BrCl3K4 (Pmmm) (+2.4% biaxial strain in the (010) plane, other dimensions held) was studied in DFT-LDA, where its electron effective mass equals 0.36 m_e.

As measured, ZnGeP2 (I-42d) has a band gap of 2.05 eV (experimental pseudodirect gap quoted from Landolt-Börnstein). chalcopyrite ZnGeP2 (I-42d) was studied in DFT-LDA, where its calculated band gap equals 1.18 eV.

Within rigid-ion Morse (force field), CoO2Zn (Cm) (-0.75% biaxial strain in the (001) plane) is found to have an energy relative to the unstrained cell of 0.997 meV/atom and a mean in-plane stress, positive in tension of -1.816 GPa.

Within DFT (PBEsol), Ge3PdPt3Si (Pm) is found to have a density of states within about 0.2 eV of the Fermi level of 0.272 states/eV per atom.

As measured, BeO (P63mc) has an electronic permittivity of 2.9 (square of refractive index). Within DFT (PBE), β-beryllia is found to have a lowest optical phonon at the zone centre (negative if imaginary) of 187.0 cm⁻¹ and a mean electronic relative permittivity of 3.019.

Within PET-OMat-S (machine-learned potential), IrO2 (Pa-3) (-1% biaxial strain in the (111) plane) is found to have an energy relative to the unstrained cell of 3.427 meV/atom and a mean in-plane stress, positive in tension of -5.557 GPa.

Ba5Ni2O14V3 (P-3m1) was studied in PBE+U, where its largest spin moment on one atom equals 1.750 μB.

GaS2SbTe (Imm2) was studied in DFT (PBEsol), where its volume equals 29.2 Å³/atom.

Within PBEsol+U, O6SnSr2Ti (P4/mmm) (on the lattice of Ba2TiSnO6) (remark: doubtful) is found to have a hole mass (harmonic mean over directions) of 1.103 m_e.

HfMoN3Zr (P3m1) (+2.4% biaxial strain in the (0001) plane, other dimensions held) was studied in DFT-LDA, where its mean distance to the nearest neighbour equals 2.214 Å, its shortest distance from Zr to its first shell of neighbours equals 2.256 Å and its longest distance from Zr to its first shell of neighbours equals 2.328 Å.

Within DFT-LDA, Al4As2PSb (Amm2) is found to have a volume of 23.2 Å³/atom.

MgSnV2O8 (Amm2) was studied in DFT (PBE), where its formation energy equals -1.92 eV/atom.

ReSe4Ta (P-6m2) (at 1.5 GPa) was studied in PBE+D3(BJ), where its lattice constant a equals 3.361 Å, its lattice constant c equals 12.11 Å, its density equals 9.576 g/cm³, its mean distance to the nearest neighbour equals 2.547 Å, its shortest distance from Se to its first shell of neighbours equals 2.517 Å and its longest distance from Se to its first shell of neighbours equals 2.578 Å.

Within PBE+D3(BJ), 2H-tungsten diselenide (P63/mmc) (+2% biaxial strain in the (0001) plane) is found to have a lowest optical phonon at the zone centre (negative if imaginary) of 25.47 cm⁻¹.

NbSi2Zr (Pmmm) (at 10 GPa) was studied in DFT (PBEsol), where its volume equals 15.4 Å³/atom.

A two-dimensional crystal of SnSe (tin monoselenide) was studied in HSE06 hybrid DFT, where its electron affinity equals 3.21 eV.

HfSSe (P3m1) was studied in PBE+D3(BJ), where its lattice constant a equals 3.660 Å, its lattice constant c equals 5.913 Å, its density equals 7.010 g/cm³, its mean distance to the nearest neighbour equals 2.583 Å, its shortest distance from Hf to its first shell of neighbours equals 2.539 Å and its longest distance from Hf to its first shell of neighbours equals 2.671 Å.

In the lab, Cs2SnI6 (Fm-3m) shows a volume of 43.67 Å³/atom (293 K, diffraction). cesium hexaiodostannate double perovskite was studied in r2SCAN meta-GGA, where its volume equals 46.1 Å³/atom.

Ba2FeTaO6 (barium iron tantalate) (P4/mmm) (+4.5% shear strain between [001] and [110]) was studied in DFT-LDA, where its magnetic moment equals 0.32 μB/atom.

Ta2W (Fmmm) was studied in DFT-LDA, where its volume equals 16.4 Å³/atom.

Within DFT (PBE), CsCl-type MoTa (+0.5% biaxial strain in the (111) plane) is found to have a lowest optical phonon at the zone centre (negative if imaginary) of 218.0 cm⁻¹.

Within PBE+D4, H4MgO4Zn (P2/m) (-2.4% biaxial strain in the (100) plane) is found to have an energy relative to the unstrained cell of 6.007 meV/atom and a mean in-plane stress, positive in tension of -5.133 GPa.

N4Nb2TaZr (Cm) was studied in MACE-MPA-0 (machine-learned potential) (remark: without LO-TO splitting), where its highest zone-center phonon equals 497 cm-1.

Ge2SeTe (P4/mmm) (at 1.5 GPa) was studied in MS2, where its calculated band gap equals 0.00 eV.

As measured, unstrained CaSnO3 (R-3) has a volume of 13.29 Å³/atom (diffraction). CaSnO3 (calcium tin oxide) (R-3) (+1% uniaxial strain along [0001]) was studied in rev-vdW-DF2, where its volume equals 13.9 Å³/atom.

MgO2Zn (R-3m) was studied in r²SCAN+D3(BJ) (remark: doubtful: it includes the strain energy of another functional's geometry), where its formation energy equals -2.35 eV/atom.

AgAl12CuIr2 (P3m1) (at 20 GPa) was studied in DFT (PBEsol), where its density of states within about 0.4 eV of the Fermi level equals 0.325 states/eV per atom.

Within HSE06 hybrid DFT, As2Ga2InSb (I-4m2) is found to have a calculated band gap of 0.53 eV.

Within DFT (PBE), GeSn7 (Cm) is found to have a volume of 35.4 Å³/atom.

Within r²SCAN+rVV10, AgSe2Tl (I-4m2) is found to have a density of states within about 0.2 eV of the Fermi level of 0.587 states/eV per atom and a mean Fermi velocity of 5.382 10⁵ m/s.

In experiments on AuAl2 (Fm-3m), a = 6.01 Å (fluorite type) and the density is 7.71 g/cm³ (fcc, X-ray density from lattice constant). Within DFT (PBEsol), purple plague (AuAl2) (Fm-3m) is found to have a lattice constant a of 6.012 Å, a density of 7.672 g/cm³ and a mean distance to the nearest neighbour of 2.603 Å.

Within DFT (PBEsol), spinel zinc chromite (-2.4% biaxial strain in the (001) plane) (remark: not the ground state) is found to have a magnetic moment of 0.86 μB/atom.